Computed values

Task: estimate the HSE06 hybrid DFT result for CdK4Rb2P2Te (space group #166).
Answer: computed smallest direct gap 1.73 eV and bandgap calculated with spin–orbit coupling (SOC) 1.56 eV

Task: estimate the HSE06 hybrid DFT result for GaBiBa2O6 (space group #225).
Answer: computed smallest direct gap 0.31 eV

Q: What does r2SCAN+U+rVV10 give for FeBi2O5 (space group #88)?
A: The computed smallest direct gap is 1.39 eV.

Task: estimate the HSE06 hybrid DFT result for MoGeSiP6 (space group P1).
Answer: computed smallest direct gap 0.88 eV

Q: What does HSE06 hybrid DFT give for InBi3O6 (space group #148)?
A: The computed smallest direct gap is 3.42 eV.

Task: estimate the r2SCAN+rVV10 result for AlLaSiS5 (space group #14).
Answer: computed smallest direct gap 3.05 eV

Q: What does HSE06 hybrid DFT give for In3CuSb2Te2 (space group #115)?
A: The computed smallest direct gap is 0.56 eV.

Task: estimate the HSE06 hybrid DFT result for orthorhombic TcSrO3.
Answer: computed smallest direct gap 2.72 eV and ρ_calc 6.32 g cm⁻³

Q: What does HSE06 hybrid DFT give for rock-salt CaO (space group Fm-3m)?
A: The computed smallest direct gap is 5.73 eV.
Experiment gives it a smallest direct gap of 6.88 eV (NaCl type, single crystal, 2 K, direct gap at X point).

Q: What does HSE06 hybrid DFT give for TeO2 (space group Pbcn)?
A: The computed smallest direct gap is 4.49 eV.
As measured, TeO2 (alpha-TeO2 (paratellurite), P41212) has a smallest direct gap of 3.79 eV (powder, diffuse reflectance spectroscopy).

Task: estimate the HSE06 hybrid DFT result for RbF (rubidium fluoride) (space group #63).
Answer: computed smallest direct gap 8.01 eV
As measured, RbF (Fm-3m) has a band gap of 10.0 eV (approximate value).

Task: estimate the HSE06 hybrid DFT result for BaTlF5 (space group #31).
Answer: computed smallest direct gap 4.38 eV